Compound  Symmetry  Case  Method  Remark  Result  measured
wurtzite cadmium(II) selenide  P6₃mc  -  r2SCAN  -  volume per atom 28.8 Å3/atom  volume = 28.05 Å³/atom (diffraction)
tetragonal KLiH₂S₂  P-4m2  at 16 GPa  PBE+D3(BJ)  -  direction-averaged hole mass mh (harmonic mean) 0.893 m0  -
monoclinic ScGaAl₂N₄  Pm  -  MACE-MPA-0 (machine-learned potential)  -  volume per atom 11.8 Å3/atom  -
trigonal InAl₂As₃  P3m1  -3% biaxial strain in the (0001) plane  r2SCAN  -  ε⊥ (normal to the (0001) plane) 1.609 %  -
rhombohedral Cr₃FeSi₄  R3  +3.6% biaxial strain in the (0001) plane  MACE-MPA-0 (machine-learned potential)  -  volume per atom 12.7 Å3/atom  -
cubic Mn₃AsF₁₂  Im-3m  -  r2SCAN  -  computed band gap on the k-point mesh, which may exceed the true gap (0 if below 0.1 eV) 0.00 eV  -
Tl2ClI  Amm2  -3% uniaxial strain along [100]  PBEsol  -  direction-averaged hole mass mh (harmonic mean) 0.334 m0; strain energy 1.177 meV atom⁻¹; uniaxial stress (+ tensile, − compressive) -0.366 GPa  -
WS3  I4/mcm  at 3 GPa  GFN1-xTB (tight binding)  -  volume per atom 20.9 Å3/atom  -
D022 tantalum trialuminide  -  +2% uniaxial strain along [001]  LDA  -  volume per atom 15.5 Å3/atom  unstrained TaAl3 (I4/mmm): volume = 15.75 Å³/atom (293 K, diffraction)
tetragonal BaEu₂Zr₂S₇  I4/mmm  -  PBE+U  -  net spin moment 1.17 Bohr magnetons per atom  -
rhombohedral MgZn₄S₃Se₂  R3m  -  PBEsol  -  cell parameter a 3.904 Å; lattice constant c 48.07 Å; crystallographic density Dx 4.239 g/cc; mean nearest-neighbour distance 2.355 Å  -
tetragonal PtAg₃CuAl₃  P4mm  -  PBE  -  DOS near EF (about ±0.2 eV) 0.281 states/eV per atom  -
YSc4InN6  Cm  -1% biaxial strain in the (100) plane  HSE06  -  computed Eg 1.47 eV  -
trigonal Sn₃S₄Se₂  P3m1  +1.2% biaxial strain in the (0001) plane  MACE-MPA-0+D3(BJ) (machine-learned potential)  -  volume per atom 23.9 Å3/atom  -
hexagonal NbP (niobium monophosphide)  P-6m2  on the lattice of WP  PET-OMAD-S (machine-learned potential)  -  min. optical phonon freq. at Γ (imag. as negative) 423.7 cm⁻¹  -
Cu2O  Pn-3m  +2.4% biaxial strain in the (110) plane, other dimensions held  GW (G₀W₀@LDA)  -  computed Eg 1.28 eV  unstrained Cu2O (Pn-3m): band gap = 2.2 eV (0 K)
CuAu-ordered Ga₂AsP  -  -4.5% biaxial strain in the (001) plane  PBEsol  -  volume per atom 20.2 Å3/atom  -
trigonal MoReS₃Te  P3m1  -1.5% biaxial strain in the (0001) plane, other dimensions held  PBE+D3(BJ)  -  computed Eg 0.00 eV  -
AlSb  Pmmn  -  SevenNet-0 (machine-learned potential)  -  min. optical phonon freq. at Γ (imag. as negative) 15.78 cm⁻¹  -
rhombohedral Mg₄ZnO₅  R-3m  -  r2SCAN  -  conduction-band effective mass 0.39 m0  -
rhombohedral PtCoSi₄  R-3m  -  PET-OMat-S (machine-learned potential)  -  volume per atom 14.5 Å3/atom  -
trigonal GaAl₅P₃As₃  P3m1  -1% biaxial strain in the (0001) plane  r2SCAN  -  cell parameter a 3.902 Å; lattice constant c 19.41 Å; crystallographic density Dx 3.389 g/cc; mean nearest-neighbour distance 2.388 Å; minimum first-shell distance around Al 2.368 Å; longest Al bond length in the first coordination shell 2.453 Å  -
ilmenite lithium metaniobate  -  at 8 GPa  PET-OMAD-S (machine-learned potential)  without LO-TO splitting  highest optical phonon frequency at Γ 778 cm⁻¹  LiNbO3 (R-3) at ambient pressure: highest zone-centre phonon = 738 cm⁻¹ (powder, Raman scattering)
monoclinic In₂AlGaN₃As  Cm  -  PET-OMat-S (machine-learned potential)  -  heat of formation -0.21 eV/atom  -